Computed values

| Crystal | Space group | Case | experiment | Method | Result |
|---|---|---|---|---|---|
| Pt2Si3 | P63/mmc, #194 | - | - | DFT (PBEsol) | formation enthalpy -0.59 eV per atom |
| Bi2O2Se | I4/mmm, #139 | under 10 GPa | Bi2O2Se (I4/mmm) at ambient pressure: volume = 18.49 Å³/atom (diffraction) | DFT (LDA) | V/N 16.2 Å³/atom |
| TiBiS2 | P-6m2 | +1.8% shear strain between [11-20] and [0001] | - | PET-OMat-S (machine-learned potential) | wavenumber of the lowest-lying optical phonon at the Brillouin zone centre (negative if imaginary) 45.30 1/cm |
| BaTiMnAs2O | Pmmm, #47 | - | - | PBEsol+DMFT | maximum long-time d-shell magnetic moment in the paramagnetic phase 3.470 μ_B; max. d-shell μ_inst 3.663 μ_B |
| Ti2W2CN | Imm2, #44 | - | - | hybrid DFT (HSE06) | calculated bandgap energy 0.00 eV |
| cubic Cu3N | - | - | band gap = 1.75 eV | TPSSh | calculated bandgap energy 0.68 eV |
| V2Ni5Pd | I4/mmm, #139 | - | - | hybrid DFT (HSE06) | magnetic moment per atom 0.32 μ_B/atom |
| BaYZn2Ge2 | P-3m1 | - | - | MACE-MPA-0 (machine-learned potential) | formation enthalpy -0.58 eV per atom |